{"compound": "RuWO4", "space_group": "Cmmm", "system": "1 + 1 superlattice", "method": "r2SCAN", "mass density [g/cc]": 8.832, "average nearest-neighbor distance [Å]": 1.962, "a-axis lattice constant [Å]": 6.755, "lattice parameter b [Å]": 6.848, "lattice constant c [Å]": 2.836, "average bond length from Ru to its 6 closest atoms [Å]": 2.030}
{"compound": "W₂C₃", "space_group": "Cmcm", "method": "HSE06", "computed band gap [eV]": 0.00}
{"compound": "Y₄C₂SeS", "space_group": "R3m", "system": "2 + 2 superlattice", "method": "mTASK", "computed band gap [eV]": 1.20}
{"compound": "NdMnGe", "space_group": "P4/nmm", "method": "r2SCAN", "remark": "not the ground state", "D(E) averaged from about 0.4 eV below to about 0.4 eV above E_F [states/eV per atom]": 1.608, "near-E_F spin polarization [%]": 53.85, "largest single-site spin moment (m_max) [Bohr magnetons]": 4.021, "expt.": "ordered moment 3.17 μB (for Mn, 2 K, neutron powder diffraction)"}
{"compound": "Ba₂BiSbO₆", "space_group": "Cm", "system": "2 + 2 superlattice", "method": "SevenNet-0 (machine-learned potential)", "mean atomic volume [Å³ per atom]": 16.5, "expt.": "Ba2BiSbO6 (R-3): volume 15.66 Å³/atom (diffraction)"}
{"compound": "Rb₂Pb₂AsBi", "space_group": "P3m1", "method": "LAK", "mean atomic volume [Å³ per atom]": 41.6}
{"compound": "Lu₃PbC", "space_group": "Pm3̄m", "method": "r2SCAN", "mean atomic volume [Å³ per atom]": 21.6}
{"compound": "SiSn", "space_group": "F4̄3m", "method": "PBEsol", "mean atomic volume [Å³ per atom]": 26.9}
{"compound": "TaZn3", "space_group": "P-6m2", "method": "MACE-MPA-0 (machine-learned potential)", "mean atomic volume [Å³ per atom]": 15.8}
{"compound": "Cu6InSn", "space_group": "P4/nmm", "system": "2 + 2 superlattice", "method": "HSE06", "mean atomic volume [Å³ per atom]": 14.4}
{"compound": "Co₂TeSeS₂", "space_group": "Pm", "system": "1 + 1 superlattice", "method": "MACE-MPA-0 (machine-learned potential)", "VRH shear modulus G [GPa]": 58.77, "VRH-averaged elastic modulus E [GPa]": 148.7, "highest Γ-point phonon frequency of the simulation cell [cm^-1]": 279.8, "Poisson's ratio from the Hill-averaged bulk and shear moduli": 0.265, "longitudinal wave speed c_L in a polycrystal [km s⁻¹]": 5.321, "isotropic aggregate V_S [km s⁻¹]": 3.007}
{"compound": "rhombohedral KNbO₃", "space_group": "R3m", "method": "HSE06", "median optical transition energy E_med [eV]": 8.993}